Q: What does LAK give for Nb1 O4 V1 (space group I$\bar{4}$m2, tetragonal) (remark: doubtful: it includes the strain energy of another functional's geometry)?
A: The heat of formation is -2.78 eV atom⁻¹.

Q: What does SevenNet-0 (machine-learned potential) give for Ba1 Cu1 Mn1 Se3 (space group P2$_{1}$/m, monoclinic)?
A: The heat of formation is -0.90 eV atom⁻¹.

Task: estimate the revTPSS result for Zn2SeTe (space group Cm) (remark: doubtful: it includes the strain energy of another functional's geometry).
Answer: heat of formation -0.47 eV atom⁻¹

Q: What does MACE-MPA-0 (machine-learned potential) give for Ni3 Sn1 (space group Pmmn, orthorhombic)?
A: The heat of formation is -0.17 eV atom⁻¹.
Experimentally, Ni3 Sn1 (P63/mmc) has a formation enthalpy of -93.8 kJ/mol.